formula	symmetry	method	volume [Å³ per atom]	measured
orthorhombic Ba₃Ti₂O₇	Fmm2, #42	rev-vdW-DF2	15	-
L12 TiZn₃	-	DFT-LDA	14	volume = 15.20 Å³/atom (diffraction)